First-principles data

ordered CuCd$_{0.5}$Zn$_{0.5}$O$_{2}$ (P4/mmm, #123)
functional: MACE-MPA-0 (machine-learned potential)
bulk modulus B: 154 GPa

GaSb (F$\bar{4}$3m, #216), using the InSb cell parameters
functional: PBE+D3(BJ)
bulk modulus B: 18 GPa
expt.: unstrained GaSb (phase not stated): bulk modulus 56.4 GPa (298 K, cubic, from single-crystal elastic constants)

Na3CaLaSe4 (P-43m)
functional: SevenNet-l3i5 (machine-learned potential)
bulk modulus B: 37 GPa

ordered CsCdI$_{1.5}$Br$_{1.5}$ (R$\bar{3}$m, #166)
functional: SevenNet-0 (machine-learned potential)
bulk modulus B: 23 GPa

BGaNSb (P3m1, #156)
functional: MACE-MPA-0 (machine-learned potential)
bulk modulus B: 60 GPa

S$_{4}$SeTeZn$_{6}$ (P3m1, #156)
functional: SevenNet-0 (machine-learned potential)
bulk modulus B: 63 GPa

As$_{5}$O$_{9}$Rb$_{3}$ (P31m, #157)
functional: MACE-MPA-0 (machine-learned potential)
bulk modulus B: 14 GPa

As$_{2}$Cd$_{4}$S (P3m1, #156)
functional: SevenNet-0 (machine-learned potential)
bulk modulus B: 29 GPa

rock-salt CNb
functional: AM05
bulk modulus B: 326 GPa
expt.: bulk modulus 296 GPa

GaPtY (P$\bar{6}$2m, #189)
functional: PET-OMat-S (machine-learned potential)
bulk modulus B: 104 GPa

CdHg$_{4}$InSr$_{2}$ (R$\bar{3}$m, #166)
functional: PET-MAD-S 1.6 (machine-learned potential)
bulk modulus B: 39 GPa

Ni (Fm-3m)
functional: optB86b-vdW
bulk modulus B: 212 GPa
expt.: bulk modulus 186 GPa (isothermal)

TiMoRu2 (P4/mmm)
functional: MACE-MPA-0 (machine-learned potential)
bulk modulus B: 261 GPa

BiO$_{6}$Sc$_{2}$Ti (R3, #146)
functional: PET-OMat-S (machine-learned potential)
bulk modulus B: 131 GPa

F$_{3}$LiMg (Pm$\bar{3}$m, #221)
functional: SevenNet-l3i5 (machine-learned potential)
bulk modulus B: 66 GPa

GeHfO$_{4}$ (I$\bar{4}$m2, #119)
functional: SevenNet-l3i5 (machine-learned potential)
bulk modulus B: 167 GPa
expt.: GeHfO4 (I41/a): bulk modulus 242 GPa (high-pressure angle-dispersive powder X-ray diffraction)

C$_{2}$Hf$_{2}$NZr (P3m1, #156)
functional: PET-MAD-S 1.6 (machine-learned potential)
bulk modulus B: 227 GPa

ordered Sc$_{0.5}$In$_{0.5}$N (P2/m, #10)
functional: PET-MAD-S 1.6 (machine-learned potential)
bulk modulus B: 193 GPa

ordered Cd$_{0.5}$Zn$_{0.5}$Se (P$\bar{4}$m2, #115)
functional: PBEsol
bulk modulus B: 58 GPa

AlSe$_{4}$V (I$\bar{4}$, #82)
functional: PET-OMAD-S+D3(BJ) (machine-learned potential)
bulk modulus B: 31 GPa

HfO$_{6}$TaZr (P$\bar{3}$m1, #164), P$\bar{3}$m1 ordering, 33% unlike pairs
functional: MACE-MPA-0 (machine-learned potential)
bulk modulus B: 262 GPa

CrLiS$_{2}$ (C2/m, #12)
functional: PBEsol
bulk modulus B: 67 GPa

CGePb$_{2}$ (P$\bar{4}$m2, #115)
functional: PBEsol
bulk modulus B: 57 GPa

rock-salt NTi (Fm$\bar{3}$m, #225)
functional: PBEsol
bulk modulus B: 299 GPa
expt.: bulk modulus 277 GPa